DFT results

Crystal  Symmetry  Theory  Result  experiment
monoclinic HgGa2O2Se2  P21  a Pourbaix diagram (r²SCAN, with tabulated energies of ions and oxides)  max. dissolved or volatilized atom fraction (O and H not counted, pH 1, E = −0.7 to 0.7 V) 80 %; Pilling–Bedworth ratio for the O-containing solids formed at the material's least stable point from −0.7 to 0.7 V at pH 1 0.0; maximum Pourbaix decomposition energy at pH 1 from −0.7 to 0.7 V 0.39 eV atom⁻¹  -
cubic NiP2  Pa-3  r²SCAN  volumetric mass density 4.98 g cm⁻³; energy relative to competing phases 10 meV/atom; E_coh 4.23 eV atom⁻¹; N(EF) 0.06 per eV per atom  density = 4.86 g/cm³ (pyrite, 298 K)
SiS2-type BeI2  -  diffusion Monte Carlo on cohesion (with LDA's fixed nodes, against r²SCAN+rVV10)  diffusion Monte Carlo correction to the cohesive energy -0.16 eV atom⁻¹  -
InHfTaO6  P21  PBE  E_form -2.66 eV atom⁻¹  -